Computed values

r²SCAN predicts that Co3Sc2Si5 in P4/mnc, No. 128 has a formation energy of -0.66 eV per atom. DD-r2SCANH with spin-orbit coupling gives sodium bismuth fluoride in P4/mmm, No. 123 a calculated band gap of 6.53 eV. Our DFT code (r2SCAN) gives Ga-doped Ge (10^20 cm⁻³) grown at 1200 °C (remark: an upper limit) a log10 of the compensating charge per cm³ of 12. GGA-PBE gives RhY2(211) surface in I4/mcm, No. 140 a work function of 2.88 eV. In experiments on SrCl2 (Fm-3m), the volume is 28.23 Å³/atom (diffraction). r²SCAN predicts that fluorite-type strontium chloride in Fm-3m, No. 225 has a volume of 28.5 Å³ per atom. the study of doping limits (r2SCAN+rVV10, against HSE06's band edges) predicts that AlGaSb2 in I-42d, No. 122 has a p-type doping limit above the valence-band top of -0.67 eV and a n-type doping limit below the conduction-band bottom of 0.06 eV. optB86b-vdW predicts that ThZrO2Se2 in P4mm has a density of 8.32 g/cm³. r²SCAN gives K2Pd3As in P63/mmc a magnetic moment of 0.00 μB per atom. When MgBaSi (P4/nmm) is measured, the volume is 27.88 Å³/atom (diffraction). GGA-PBE gives MgBaSi in P4/nmm, No. 129 a volume of 28.4 Å³ per atom. Our DFT code (PBEsol) predicts that Ru: the Ru(0001) surface with 4 N added, structure a89674 has an energy from the start of -1.19 eV. r2SCAN+rVV10 gives fluorite-type Sn2Pt(331) surface a surface energy of 0.85 J/m². RPBE gives Bi3Ni2Er3(010) surface in Imm2, No. 44 an adsorption energy of C by RPBE of 3.57 eV, an adsorption energy of CH3 by RPBE of 0.33 eV and an adsorption energy of C less that of CH3 by RPBE of 3.24 eV. GGA-PBE predicts that cubic inverse perovskite Ba3SbN(211) surface has a surface energy of 0.41 J/m². r²SCAN predicts that ZnNi4Tm in F-43m, No. 216 (remark: 4f levels left out) has a calculated band gap of 0.00 eV. r²SCAN gives SiC: 4H-SiC with 1 C and 2 N added, structure 39c874 an energy from the start of -2.14 eV. r²SCAN predicts that ZnMgO2 in R-3m, No. 166 has a magnetic moment of 0.00 μB per atom. VASP (PBE, rigid bands) predicts that CH3|Si4|CH3 at −2% strain with 5×10¹² holes per cm² has a Stark shift of the gap of -34 meV, a gate voltage of 0.597 V and a capacitance-equivalent thickness of 1.84 nm. As measured, TiS2 (P-3m1) has a density of 3.27 g/cm³ (C6). rev-vdW-DF2 gives 1T-TiS2 in P-3m1 a density of 3.30 g/cm³ and a states at Fermi level of 0.14 per eV per atom. VASP (PBEsol) predicts that CdTe grown in a hydrogen ambient (10^0 bar, 950 °C, anion share 0.42) with As at a doping level of 10^18.35 cm⁻³ has a log10 of the holes per cm³ of 18.21, a log10 of the compensating charge per cm³ of 15.62, a log10 of the solubility per cm³ of 19.56 and a supersaturation of -0.451 eV. HSE predicts that K2Tl10U3O15 in Cm has a calculated band gap of 2.81 eV. r²SCAN predicts that LaTh3N5 in P3m1 has a density of 9.21 g/cm³, an energy above competing phases of 31 meV/atom and a cohesive energy of 6.80 eV/atom. GGA-PBEsol gives TbW2Si2C in P4/mmm a volume of 15.4 Å³ per atom. r²SCAN gives OsErSi in Pnma, No. 62 a density of 12.22 g/cm³, an energy above competing phases of 9 meV/atom and a states at Fermi level of 0.82 per eV per atom. HSE gives LuScP2O8 in I-4m2, No. 119 a calculated least direct gap of 6.66 eV.